formula  space group  case  functional  remark  result  observed
La8O8TeSSe2  C2/m  -  LAK  -  orientationally averaged effective hole mass (harmonic average) 0.859 m₀  -
TaNb6N7  P-6m2  F_N center (site 2 of 4), 14.3% F  DFT (PBE)  -  avg. dopant–NN distance (6 neighbors) 2.557 Å; atomic volume change ΔΩ/Ω_0 11.55 %  -
O3-NaRhO2  -  under -3% of biaxial strain in the (0001) plane  DFT (PBEsol)  -  cell length a 3.028 Å; c 15.78 Å  unstrained NaRhO2 (R-3m): a = 3.097, c = 15.527 Å (diffraction)
MnZnS2  -  slab cut parallel to the (110) plane, about 7 Å thick ({100} on the underlying cubic axes), with Ba for the outermost Mn  PBE+rVV10L  -  electronic density of states near the Fermi level (within about 0.2 eV) 0.202 states/eV per atom; spin polarization near the Fermi level 21.93 %; largest on-site spin moment 3.942 μ_B  -
Mo2SeS3  Cm  two-dimensional structure, 1 layer  PBE+D3(BJ)  -  electron affinity (EA) 4.0 eV  -
W2MoSi6  C222  -  r2SCAN+rVV10  doubtful: it includes the strain energy of another functional's geometry  enthalpy of formation -0.3 eV per atom  -
ZrTiN2  Cmmm  -  DFT (PBEsol)  -  electronic density of states near the Fermi level (within about 0.4 eV) 0.381 states/eV per atom  -
TiNiSi2  P4/mmm  V_Si^{×} center, 32-atom cell  DFT (PBE)  -  electronic density of states near the Fermi level (within about 0.4 eV) 0.528 states/eV per atom  -
WMo2S3Se3  Cm  two-dimensional structure, 2 layers  r2SCAN+D3(BJ)  -  energy of cleavage 0.5 J/m2  -
Ti8Mn4Be3Os  Pm-3m  -  DFT (PBE)  -  electronic density of states near the Fermi level (within about 0.4 eV) 0.729 states/eV per atom; G_H 56.57 GPa; polycrystalline Young's modulus (Hill) 152.3 GPa; Ti2MnOs–Ti2MnBe mixing energy (Fm-3m endmembers as reference) 14.33 meV/atom; Poisson's ratio (Voigt–Reuss–Hill average) 0.346; longitudinal wave velocity of the polycrystalline aggregate 6.144 km/s  -
WMoS2Te2  Cm  two-dimensional structure, 1 layer  DFT-LDA  -  electron affinity (EA) 4.1 eV  -
Ag4HfS4  I-42m  -  PBE0@PBE  -  calculated largest E_g near the Fermi energy 2.958 eV; calculated E_LUMO − E_HOMO 2.958 eV  -
beta-NaFeO2-type LiGaS2(010) surface  -  15.8 Å film  PBE0@PBE  -  calculated electronic band gap 4.8 eV  LiGaS2 (Pna21): optical gap = 4.02 eV (at 80 K, from a Tauc plot of absorption, on a single crystal)
In6SbAs4P  Cm  -  MACE-MPA-0+D3(BJ) (machine-learned potential)  -  cell volume per atom 29 Å3/atom  -
Fe(111) surface  Fm-3m  5.9 Å film  DFT (PBEsol)  doubtful  electronic density of states near the Fermi level (within about 0.2 eV) 2.108 states/eV per atom; spin polarization near the Fermi level 7.20 %; largest on-site spin moment 1.253 μ_B  -
IrCu5Al4  C2/m  -  DFT (PBE)  -  electronic density of states near the Fermi level (within about 0.2 eV) 0.360 states/eV per atom  -
ScGa2AlN4  P-42m  Si_Ga center, 1 in 8  DFT (PBE)  -  calculated largest E_g near the Fermi energy 2.609 eV; calculated E_LUMO − E_HOMO 0.000 eV  -
Sn3SiGe4  R3  -  r2SCAN meta-GGA  -  density 5.692 g/cm3; average nearest-neighbor distance ⟨d_NN⟩ 2.533 Å; cell length a 10.29 Å; c 6.441 Å; average bond length from Ge to its 4 closest atoms 2.600 Å; average bond length from Si to its 4 closest atoms 2.527 Å  -
HfZrN2(110) surface  P4/mmm  4.6 Å film  WC  -  calculated electronic band gap 0.0 eV  -
TiMoC(100) surface  I-4m2  4.2 Å film  DFT-LDA  -  electronic density of states near the Fermi level (within about 0.2 eV) 0.723 states/eV per atom  -
ZrPtSi2(010) surface  Pmc2_1  20.8 Å film  DFT (PBEsol)  -  average nearest-neighbor distance ⟨d_NN⟩ 2.539 Å; film thickness t from the outermost nuclear positions 19.74 Å; minimum distance between any two atoms 2.447 Å  -
ZnScAlO4  Imma  -  AM05  -  calculated electronic band gap 3.4 eV  -
Th2Al  -  slab cut parallel to the (101) plane, about 11 Å thick, with Sc for the outermost Th  r2SCAN+SOC  -  electronic density of states near the Fermi level (within about 0.2 eV) 1.075 states/eV per atom  -
WMoN2(110) surface  I4mm  4.0 Å film  DFT (PBE)  -  average nearest-neighbor distance ⟨d_NN⟩ 1.985 Å; film thickness t from the outermost nuclear positions 2.152 Å; minimum distance between any two atoms 1.978 Å  -